{"formula": "AlGa4TlSb6", "sg": "P3m1", "xc": "DFT-r2SCAN", "remark": "without LO-TO splitting", "maximum zone-center phonon frequency (no LO-TO splitting) [1/cm]": 321}
{"formula": "InSiCN", "sg": "P3m1", "xc": "DFT-HSE06", "remark": "doubtful: it includes the strain energy of another functional's geometry", "formation energy from the elements [eV per atom]": -0.09}
{"formula": "Ta4Ba5O15", "sg": "P-3m1", "case": "+1% biaxial strain parallel to (0001)", "xc": "DFT-HSE06", "theoretical minimum direct energy gap [eV]": 4.489}
{"formula": "AlGa2InSb3As", "sg": "Amm2", "xc": "DFT-r2SCAN", "formation energy from the elements [eV per atom]": -0.27}
{"formula": "γ-Si3N4", "sg": "Fd-3m", "case": "+1.8% shear strain between [001] and [110]", "xc": "HISS", "theoretical band-gap energy [eV]": 5.36, "experiment": "unstrained Si3N4 (Fd-3m): band gap = 5.05 eV"}
{"formula": "AlCuCoTi", "sg": "Pmmm", "xc": "PET-OMat-S (machine-learned potential)", "min. optical phonon freq. at Γ (imag. as negative) [1/cm]": 94.55}
{"formula": "ZnCu2Hf", "sg": "P4/mmm", "case": "at the lattice parameters of HfIr2Zn", "xc": "HSEsol+SOC", "theoretical band-gap energy [eV]": 0.00}
{"formula": "Pt2YCa", "sg": "P4/mmm", "xc": "DFT-r2SCAN", "mean atomic volume [Å³/atom]": 21.1}
{"formula": "ScSBr", "sg": "C2/m", "xc": "DD-r2SCANH", "theoretical band-gap energy [eV]": 3.96}
{"formula": "CoKO2", "sg": "P4/nmm", "xc": "DFT-PBEsol", "remark": "not the ground state", "maximum spin magnetic moment on a single atom [μB]": 2.667}
{"formula": "H", "sg": "P63/mmc", "case": "P = 1 GPa", "xc": "HSE06+BSE", "electron–hole binding energy of the lowest direct excitonic state [eV]": 2.404, "lowest bright exciton energy [eV]": 7.173, "index of refraction n at a wavelength of 589 nm accounting for electron-hole attraction": 1.482, "experiment": "H2 (solid, P63/mmc) at ambient pressure: refractive index = 1.13 (at 514 nm, 4.4 K, parahydrogen)"}
{"formula": "Sr4NiPtCu2P4", "sg": "Imm2", "case": "+2% biaxial strain in the (001) plane", "xc": "DFT-r2SCAN", "mean atomic volume [Å³/atom]": 21.4}
{"formula": "AgYTe2", "sg": "Pmm2", "xc": "SevenNet-l3i5 (machine-learned potential)", "min. optical phonon freq. at Γ (imag. as negative) [1/cm]": -28.30}
{"formula": "SnYN2", "sg": "R-3m", "xc": "optB88-vdW", "formation energy from the elements [eV per atom]": -0.66}
{"formula": "V2ZrS5Te", "sg": "P3m1", "case": "on the lattice of V2MoS5Te", "xc": "rVV10", "DOS within ~0.2 eV of E_F [states/eV per atom]": 0.495, "spin polarization near the Fermi level [%]": -39.08, "maximum spin magnetic moment on a single atom [μB]": 0.753}
{"formula": "ZnSc2Mg", "sg": "Fm-3m", "xc": "DFT-r2SCAN", "remark": "doubtful: two programs disagree under PBEsol", "intrinsic resistivity at 300 K [μΩ·cm]": 44.1}
{"formula": "Sn2Ru2LaCa", "sg": "P4mm", "case": "+4.5% biaxial strain parallel to (001)", "xc": "mBEEF", "DOS within ~0.2 eV of E_F [states/eV per atom]": 0.545, "energy relative to the unstrained structure [meV/atom]": 51.78, "mean in-plane normal stress in the tension-positive convention [GPa]": 7.391}
{"formula": "InNi2Zr", "sg": "Fm-3m", "case": "at the lattice parameters of TiNi2In", "xc": "DFT-PBEsol", "min. optical phonon freq. at Γ (imag. as negative) [1/cm]": 136.5}
{"formula": "ZnCaSi2N4", "sg": "I-4", "xc": "SevenNet-0 (machine-learned potential)", "min. optical phonon freq. at Γ (imag. as negative) [1/cm]": 153.9}
{"formula": "SrBa4Te5", "sg": "R-3m", "xc": "PET-OMat-S (machine-learned potential)", "mean atomic volume [Å³/atom]": 43.2}
{"formula": "AgCu2Ru", "sg": "P3m1", "xc": "DFT-r2SCAN", "formation energy from the elements [eV per atom]": 0.30}
{"formula": "InCu2Au", "sg": "I-4m2", "xc": "DFT-PBEsol", "formation energy from the elements [eV per atom]": -0.06}
{"formula": "InY2N", "sg": "R-3m", "xc": "SG4", "theoretical band-gap energy [eV]": 0.00}
{"formula": "Rb3CsSe2", "sg": "P-4m2", "case": "at the lattice parameters of CsRb3S2", "xc": "DFT-r2SCAN", "remark": "without LO-TO splitting", "maximum zone-center phonon frequency (no LO-TO splitting) [1/cm]": 125}